Relaxed structures from a DFT study of As on La's site in La2O3 (Ia-3)

They can include metastable forms and reference structures, such as a clean host or a free molecule. Learned potentials proposed many of the starting structures, and made any amorphous part.

A periodic cell (AsLa31O48, charge +1, net moment 1 μB), relaxed in HSE06 with forces of up to 0.11 eV/Å left:
80
Lattice="0 0 -11.3787 0 11.3787 0 11.3787 0 0" pbc="T T T"
La 5.72 5.661 -11.377
La 2.848 3.163 -11.298
O 10.245 10.066 -10.587
O 4.139 1.465 -10.195
O 7.259 4.23 -10.225
O 1.629 7.206 -10.191
O 1.454 10.463 -10.076
O 1.194 4.145 -9.885
O 6.882 7.291 -9.934
O 4.467 9.748 -9.906
O 7.145 1.095 -9.82
O 4.218 4.5 -9.802
O 9.949 6.958 -9.771
O 9.995 1.853 -9.728
La 5.736 2.833 -8.877
La 0.054 8.517 -8.892
La 8.961 0.101 -8.597
La 3.215 0.06 -8.515
La 2.54 5.692 -8.5
La 8.218 5.682 -8.54
La 11.37 2.868 -8.195
La 5.71 8.536 -8.196
O 1.476 1.134 -7.257
O 4.243 6.856 -7.252
O 10.263 9.823 -7.265
O 7.185 10.238 -7.314
O 4.516 1.578 -7.164
O 6.873 4.103 -7.155
O 9.927 4.554 -7.244
O 1.177 7.315 -7.159
O 7.285 7.146 -6.871
O 4.088 9.919 -6.855
O 9.806 1.432 -6.799
O 1.617 4.25 -6.815
La 8.536 8.888 -5.752
La 0.005 0.003 -5.682
La 2.844 2.508 -5.671
La 8.539 3.171 -5.668
La 0.014 5.688 -5.682
La 5.706 5.679 -5.685
La 2.87 8.191 -5.657
La 5.706 11.363 -5.71
O 7.231 1.459 -4.551
O 4.113 4.204 -4.518
O 9.813 7.175 -4.526
O 1.604 9.9 -4.411
O 6.838 9.755 -4.277
O 1.19 1.554 -4.161
O 10.24 4.114 -4.208
O 4.527 7.235 -4.213
O 9.916 10.19 -4.165
O 4.193 1.125 -4.083
O 7.162 4.518 -4.094
O 1.455 6.852 -4.071
La 5.686 2.821 -3.166
La 11.311 8.505 -3.198
La 8.196 0.012 -2.86
La 2.516 11.373 -2.854
La 3.177 5.636 -2.837
La 8.876 5.678 -2.847
La 11.303 2.82 -2.499
La 5.717 8.508 -2.547
O 9.695 1.405 -1.851
O 7.197 6.867 -1.564
O 4.178 10.144 -1.612
O 6.748 1.521 -1.47
O 1.487 4.443 -1.519
O 10.229 7.252 -1.471
O 4.508 4.076 -1.437
O 4.128 7.123 -1.169
O 0.951 9.838 -1.239
O 7.269 9.892 -1.151
O 9.822 4.286 -1.127
O 1.414 1.077 -0.828
La 8.558 8.211 -0.065
La 8.564 2.491 -0.031
La 0.021 5.669 0
La 2.971 8.792 -0.012
As 0.39 10.997 -0.014
La 5.7 11.375 -0.008

A periodic cell (AsLa31O48), relaxed in HSE06 with forces of up to 0.10 eV/Å left:
80
Lattice="0 0 -11.3787 0 11.3787 0 11.3787 0 0" pbc="T T T"
La 0.018 5.682 -11.374
La 8.525 8.209 -11.353
La 2.86 3.178 -11.312
O 4.132 1.464 -10.198
O 7.255 4.21 -10.242
O 1.596 7.242 -10.207
O 1.447 10.514 -10.174
O 9.561 9.708 -9.952
O 1.199 4.142 -9.892
O 6.833 7.236 -9.914
O 4.483 9.749 -9.908
O 7.114 1.113 -9.824
O 4.209 4.506 -9.81
O 9.963 6.797 -9.762
O 9.977 1.861 -9.722
La 5.728 2.831 -8.886
La 11.299 8.559 -8.91
La 8.901 0.043 -8.574
La 3.203 0.046 -8.536
La 8.21 5.646 -8.544
La 2.509 5.72 -8.521
La 11.355 2.85 -8.196
La 5.721 8.527 -8.194
O 1.488 1.135 -7.271
O 4.244 6.851 -7.268
O 7.167 10.226 -7.267
O 4.517 1.564 -7.186
O 9.918 4.544 -7.228
O 1.156 7.299 -7.161
O 6.868 4.085 -7.149
O 10.305 9.812 -7.115
O 7.298 7.139 -6.861
O 4.094 9.915 -6.866
O 1.616 4.261 -6.823
O 9.853 1.47 -6.738
La 0.007 0.011 -5.67
La 2.859 2.523 -5.702
La 8.557 3.172 -5.658
La 0.01 5.705 -5.697
La 5.711 5.68 -5.692
La 2.856 8.187 -5.692
La 8.551 8.88 -5.715
La 5.716 11.367 -5.718
O 7.245 1.457 -4.552
O 4.125 4.211 -4.53
O 9.821 7.181 -4.509
O 1.635 9.899 -4.454
O 6.843 9.766 -4.267
O 1.243 1.584 -4.168
O 10.252 4.137 -4.205
O 4.525 7.24 -4.235
O 4.239 1.149 -4.124
O 7.172 4.528 -4.094
O 1.462 6.851 -4.08
O 9.928 10.193 -4.112
La 5.707 2.832 -3.178
La 11.34 8.521 -3.184
La 8.205 0.011 -2.852
La 2.597 11.362 -2.919
La 3.182 5.645 -2.849
La 8.877 5.706 -2.832
La 11.326 2.855 -2.541
La 5.73 8.498 -2.549
O 9.715 1.447 -1.895
O 7.149 6.819 -1.595
O 4.228 10.15 -1.626
O 6.758 1.524 -1.476
O 4.514 4.072 -1.452
O 1.502 4.448 -1.543
O 10.256 7.298 -1.45
O 1.144 9.898 -1.376
O 4.109 7.123 -1.177
O 7.266 9.887 -1.169
O 9.825 4.3 -1.142
O 1.578 1.119 -0.894
As 0.541 11.173 -0.216
La 8.583 2.491 -0.031
La 5.712 5.655 -0.007
La 2.958 8.81 -0.018
La 5.715 11.367 -0.012

A periodic cell (AsLa31O48, charge +2), relaxed in DD-RSH-CAM:
80
Lattice="0 0 -11.3787 0 11.3787 0 11.3787 0 0" pbc="T T T"
La 3.051 8.725 -11.367
La 2.868 3.216 -11.26
O 10.358 10.418 -10.896
O 4.109 1.462 -10.211
O 7.252 4.226 -10.221
O 1.639 7.197 -10.169
O 1.454 10.367 -10.057
O 1.198 4.173 -9.869
O 6.878 7.273 -9.949
O 4.482 9.745 -9.898
O 7.123 1.101 -9.809
O 4.213 4.499 -9.818
O 9.949 7.017 -9.777
O 9.93 1.926 -9.666
La 5.74 2.833 -8.877
La 0.077 8.459 -8.83
La 3.228 0.059 -8.497
La 8.932 0.172 -8.535
La 2.55 5.685 -8.487
La 8.216 5.68 -8.536
La 11.377 2.891 -8.19
La 5.718 8.533 -8.193
O 1.477 1.137 -7.251
O 10.26 9.85 -7.312
O 7.185 10.245 -7.297
O 4.513 1.571 -7.171
O 6.877 4.107 -7.161
O 9.932 4.567 -7.234
O 4.247 6.856 -7.244
O 1.165 7.309 -7.165
O 7.286 7.144 -6.874
O 4.104 9.914 -6.853
O 9.804 1.444 -6.769
O 1.624 4.257 -6.802
La 8.539 8.896 -5.756
La 0.004 0.008 -5.685
La 2.85 2.504 -5.67
La 8.525 3.183 -5.659
La 0.015 5.678 -5.67
La 5.707 5.671 -5.683
La 2.89 8.18 -5.66
La 5.714 11.364 -5.706
O 7.222 1.461 -4.551
O 4.115 4.194 -4.512
O 9.818 7.171 -4.525
O 1.636 9.902 -4.413
O 6.842 9.747 -4.287
O 10.232 4.126 -4.204
O 4.527 7.228 -4.216
O 9.93 10.182 -4.18
O 4.185 1.101 -4.086
O 1.205 1.539 -4.129
O 7.162 4.521 -4.09
O 1.461 6.85 -4.082
La 5.689 2.813 -3.169
La 11.308 8.482 -3.225
La 8.191 0.014 -2.86
La 2.544 11.334 -2.918
La 3.184 5.623 -2.842
La 8.875 5.682 -2.849
La 5.715 8.515 -2.561
La 11.266 2.852 -2.526
O 9.64 1.48 -1.921
O 7.208 6.881 -1.562
O 4.169 10.13 -1.613
O 6.733 1.508 -1.472
O 1.484 4.421 -1.503
O 10.225 7.267 -1.479
O 4.504 4.074 -1.432
O 4.158 7.1 -1.179
O 1.047 9.785 -1.239
O 7.262 9.882 -1.151
O 9.82 4.31 -1.127
O 1.04 0.941 -0.597
La 8.513 8.179 -0.102
La 5.703 0 -0.011
La 8.563 2.493 -0.032
La 5.742 5.64 -0.014
La 0.022 5.675 -0.008
As 0.516 10.842 -0.015

A periodic cell (AsLa31O48, charge +1, net moment 1 μB), relaxed in DD-RSH-CAM:
80
Lattice="0 0 -11.3787 0 11.3787 0 11.3787 0 0" pbc="T T T"
La 2.849 3.171 -11.293
O 10.29 10.059 -10.597
O 4.144 1.468 -10.19
O 7.252 4.231 -10.222
O 1.632 7.205 -10.184
O 1.466 10.453 -10.095
O 1.195 4.15 -9.881
O 6.883 7.284 -9.934
O 4.47 9.749 -9.905
O 7.142 1.095 -9.821
O 4.218 4.497 -9.807
O 9.949 6.957 -9.772
O 9.964 1.881 -9.704
La 5.737 2.832 -8.88
La 0.05 8.51 -8.899
La 8.963 0.112 -8.585
La 3.217 0.061 -8.517
La 2.537 5.693 -8.498
La 8.211 5.684 -8.537
La 11.37 2.877 -8.188
La 5.709 8.535 -8.194
O 1.474 1.138 -7.258
O 10.26 9.827 -7.27
O 7.179 10.236 -7.302
O 4.512 1.573 -7.166
O 6.875 4.108 -7.154
O 9.925 4.556 -7.236
O 4.244 6.856 -7.248
O 1.178 7.309 -7.159
O 7.281 7.148 -6.869
O 4.095 9.919 -6.857
O 9.807 1.437 -6.793
O 1.614 4.255 -6.813
La 8.538 8.897 -5.751
La 0.002 0.002 -5.686
La 2.843 2.503 -5.671
La 8.534 3.18 -5.664
La 0.013 5.689 -5.678
La 5.702 5.677 -5.684
La 2.87 8.189 -5.66
La 5.703 11.366 -5.705
O 7.224 1.462 -4.551
O 4.112 4.204 -4.514
O 9.813 7.174 -4.519
O 1.601 9.898 -4.41
O 6.837 9.757 -4.28
O 1.19 1.55 -4.164
O 10.237 4.118 -4.204
O 4.525 7.232 -4.214
O 9.915 10.191 -4.168
O 4.187 1.129 -4.084
O 7.161 4.519 -4.096
O 1.456 6.854 -4.076
La 5.683 2.821 -3.171
La 11.309 8.504 -3.205
La 8.187 0.016 -2.861
La 2.515 11.364 -2.861
La 3.181 5.637 -2.835
La 8.879 5.677 -2.844
La 11.301 2.823 -2.507
La 5.715 8.512 -2.546
O 9.67 1.442 -1.879
O 7.198 6.873 -1.564
O 4.18 10.137 -1.613
O 6.739 1.516 -1.472
O 1.486 4.439 -1.514
O 10.225 7.249 -1.476
O 4.506 4.081 -1.436
O 4.136 7.123 -1.17
O 0.965 9.824 -1.226
O 7.271 9.891 -1.154
O 9.828 4.292 -1.127
O 1.421 1.03 -0.829
La 8.558 8.2 -0.071
La 8.561 2.495 -0.032
La 0.025 5.669 -0.003
La 5.723 5.66 -0.001
La 2.984 8.79 -0.007
As 0.416 10.97 -0.017
La 5.704 11.376 -0.009

A periodic cell (AsLa31O48), relaxed in DD-RSH-CAM:
80
Lattice="0 0 -11.3787 0 11.3787 0 11.3787 0 0" pbc="T T T"
La 0.017 5.683 -11.377
La 8.519 8.206 -11.353
La 2.863 3.186 -11.309
O 4.135 1.467 -10.194
O 7.249 4.212 -10.236
O 1.597 7.243 -10.202
O 1.464 10.519 -10.203
O 1.2 4.146 -9.892
O 6.831 7.229 -9.914
O 4.485 9.749 -9.908
O 9.539 9.688 -9.926
O 7.111 1.111 -9.827
O 4.21 4.504 -9.814
O 9.959 6.79 -9.765
O 9.953 1.883 -9.702
La 5.727 2.825 -8.893
La 11.288 8.541 -8.91
La 8.898 0.042 -8.574
La 3.212 0.052 -8.534
La 8.205 5.648 -8.537
La 2.499 5.717 -8.519
La 11.353 2.855 -8.186
La 5.72 8.526 -8.189
O 1.487 1.137 -7.271
O 4.242 6.852 -7.267
O 7.165 10.225 -7.26
O 4.514 1.563 -7.185
O 6.865 4.089 -7.152
O 9.917 4.545 -7.221
O 1.16 7.292 -7.155
O 10.307 9.811 -7.113
O 7.293 7.141 -6.858
O 4.098 9.913 -6.866
O 1.615 4.263 -6.819
O 9.857 1.473 -6.733
La 0.003 0.009 -5.676
La 2.855 2.517 -5.701
La 8.553 3.178 -5.661
La 0.011 5.705 -5.694
La 5.707 5.68 -5.692
La 2.859 8.182 -5.685
La 8.554 8.89 -5.713
La 5.717 11.366 -5.715
O 7.24 1.46 -4.553
O 4.126 4.209 -4.529
O 9.822 7.183 -4.5
O 1.636 9.898 -4.454
O 6.846 9.765 -4.268
O 1.243 1.58 -4.167
O 10.246 4.141 -4.205
O 4.528 7.236 -4.233
O 4.239 1.153 -4.128
O 7.171 4.529 -4.098
O 1.462 6.852 -4.082
O 9.93 10.192 -4.111
La 5.708 2.832 -3.182
La 11.343 8.521 -3.189
La 8.199 0.015 -2.855
La 3.186 5.643 -2.85
La 2.604 11.355 -2.933
La 8.879 5.705 -2.826
La 11.319 2.866 -2.551
La 5.728 8.505 -2.544
O 9.694 1.479 -1.917
O 7.146 6.824 -1.598
O 4.23 10.145 -1.625
O 6.753 1.521 -1.478
O 4.51 4.075 -1.455
O 1.5 4.444 -1.541
O 10.252 7.302 -1.451
O 1.171 9.901 -1.372
O 4.114 7.119 -1.18
O 7.266 9.888 -1.17
O 9.828 4.308 -1.14
O 1.595 1.089 -0.898
As 0.583 11.159 -0.231
La 8.582 2.494 -0.028
La 5.715 5.651 -0.015
La 2.97 8.804 -0.016
La 5.718 11.371 -0.016

A periodic cell (AsLa31O48, charge +1, atomic moments summing to 0.8 μB), relaxed in r2SCAN:
80
Lattice="0 0 -11.3787 0 11.3787 0 11.3787 0 0" pbc="T T T"
La 8.56 2.492 -11.314
La 2.867 3.19 -11.315
O 1.565 7.259 -10.265
O 4.123 1.465 -10.232
O 7.272 4.208 -10.244
O 1.309 10.586 -10.217
O 9.549 9.748 -10.023
O 4.419 9.762 -9.951
O 1.189 4.162 -9.918
O 6.828 7.247 -9.931
O 7.098 1.125 -9.819
O 4.211 4.524 -9.806
O 9.948 6.804 -9.803
O 10.005 1.835 -9.72
La 11.294 8.601 -8.955
La 5.703 2.844 -8.872
La 8.892 0.031 -8.563
La 3.157 0.058 -8.562
La 8.216 5.666 -8.544
La 2.504 5.753 -8.541
La 0.001 2.857 -8.203
La 5.699 8.54 -8.227
O 1.489 1.152 -7.263
O 4.238 6.87 -7.287
O 7.149 10.226 -7.268
O 4.512 1.569 -7.193
O 6.861 4.087 -7.161
O 9.925 4.548 -7.243
O 1.147 7.324 -7.184
O 10.286 9.817 -7.143
O 7.282 7.151 -6.875
O 4.087 9.938 -6.881
O 9.857 1.469 -6.758
O 1.631 4.28 -6.841
La 0.009 0.01 -5.696
La 5.717 0 -5.719
La 2.872 2.553 -5.713
La 8.559 3.162 -5.689
La 0.012 5.709 -5.711
La 5.704 5.684 -5.708
La 2.848 8.21 -5.707
La 8.546 8.87 -5.739
O 7.308 1.436 -4.507
O 4.142 4.216 -4.526
O 9.799 7.165 -4.521
O 1.635 9.915 -4.457
O 1.228 1.616 -4.172
O 10.256 4.084 -4.2
O 4.522 7.252 -4.247
O 6.877 9.797 -4.225
O 4.255 1.169 -4.122
O 7.172 4.519 -4.112
O 1.457 6.857 -4.091
O 9.92 10.198 -4.138
La 5.744 2.836 -3.168
La 11.326 8.52 -3.204
La 2.583 0.024 -2.95
La 3.174 5.657 -2.868
La 8.864 5.673 -2.852
La 8.227 11.301 -2.843
La 5.683 8.502 -2.55
La 11.371 2.847 -2.516
O 1.469 4.411 -1.608
O 7.127 6.817 -1.621
O 4.171 10.196 -1.629
O 6.928 1.518 -1.483
O 4.522 4.066 -1.455
O 10.246 7.259 -1.475
O 10.27 0.82 -1.409
O 0.9 10.075 -1.436
O 9.816 4.166 -1.191
O 4.06 7.155 -1.176
O 7.23 9.883 -1.193
O 1.515 1.249 -0.931
As 0.349 0.014 -0.36
La 2.851 8.886 -0.06
La -0.001 5.682 -0.006
La 5.692 5.679 -0.014
La 8.516 8.202 0.001
La 5.705 11.372 -0.017
